DFT results

r²SCAN gives Nd3NiAlS7 (#173) a volume of 22 Å³/atom.
r²SCAN predicts that Ca2(Se2O5)(SeO3) (P-1) has a volume of 15 Å³/atom.
r²SCAN gives Sr4Zr3O10 (#139) a volume of 15 Å³/atom.
r2SCAN+rVV10 gives Ag2HgSnTe2S2 (#5) a volume of 28 Å³/atom.
r2SCAN+rVV10 gives ordered Hg0.25Zn0.75Se (#31) a volume of 24 Å³/atom.
r²SCAN gives AgTeF6 (Fm-3m) a volume of 20 Å³/atom.
r2SCAN+rVV10 predicts that Tl4O3 (#11) has a volume of 19 Å³/atom.
r2SCAN+rVV10 predicts that Ag3InGa2Se6 (#82) has a volume of 25 Å³/atom.
r²SCAN predicts that Cs3MnO3 (#2) has a volume of 24 Å³/atom.
r2SCAN+rVV10 predicts that YAlC (#63) has a volume of 16 Å³/atom.
r²SCAN gives Ca3BCNCl2 (Pnma) a volume of 19 Å³/atom.
r²SCAN gives fluorite-type ScH2 (#225) a volume of 9 Å³/atom. Experiment gives ScH2 (Fm-3m) a volume of 9.12 Å³/atom (diffraction).
r²SCAN predicts that PbAl2O4 (#40) has a volume of 14 Å³/atom. When it is measured, the volume is 14.14 Å³/atom (diffraction).
r²SCAN predicts that Ag6ZnF8 (R-3) has a volume of 14 Å³/atom.
r²SCAN gives BaY3(BO3)4 (#155) a volume of 13 Å³/atom.
r²SCAN gives BaZnOS (#63) a volume of 20 Å³/atom. As measured, it has a volume of 19.47 Å³/atom (240 K, diffraction).
r²SCAN gives zircon-type LuPO4 (#141) a volume of 11 Å³/atom. In the lab, it shows a volume of 11.40 Å³/atom (diffraction).
r2SCAN+rVV10 predicts that ordered Zr0.5Ti0.5S2 (#10) has a volume of 21 Å³/atom.
r²SCAN predicts that O1-LiTiS2 has a volume of 16 Å³/atom. As measured, it has a volume of 16.03 Å³/atom (diffraction).
r2SCAN+rVV10 gives YAuSe2 (Pmn21) a volume of 25 Å³/atom.
r2SCAN+rVV10 gives SiTeS (P21/c) a volume of 29 Å³/atom.
r2SCAN+U gives SrV6O11 (#9) a volume of 11 Å³/atom. Experiment gives SrV6O11 (P63/mmc) a volume of 10.70 Å³/atom (diffraction).
r2SCAN+rVV10 gives MgHgSe2 (Cm) a volume of 27 Å³/atom.
r2SCAN+U gives Ba2FeUO6 (#225) a volume of 15 Å³/atom. In the lab, it shows a volume of 14.61 Å³/atom (diffraction).
r2SCAN+rVV10 gives 3R-WSe2 a volume of 21 Å³/atom. When WSe2 (P63/mmc) is measured, the volume is 20.15 Å³/atom (diffraction).
r²SCAN predicts that Na5CoO2S (P4/mmm) has a volume of 18 Å³/atom. In the lab, Na5CoO2S (P4/mmm) shows a volume of 18.92 Å³/atom (diffraction).
r²SCAN gives rhombohedral CsPbF3 a volume of 22 Å³/atom. As measured, CsPbF3 (R3c) has a volume of 21.84 Å³/atom (diffraction).
r²SCAN predicts that LaMgCuP2 (#156) has a volume of 21 Å³/atom.
r²SCAN gives Sr3ScIrO6 (#167) a volume of 14 Å³/atom.
r²SCAN predicts that MgF2 (Pa-3) has a volume of 10 Å³/atom. In the lab, MgF2 (P42/mnm) shows a volume of 10.87 Å³/atom (diffraction).
r2SCAN+U+rVV10 gives Mo2O5 (#59) a volume of 14 Å³/atom.
r²SCAN gives Mg2HfO4 (#12) a volume of 13 Å³/atom.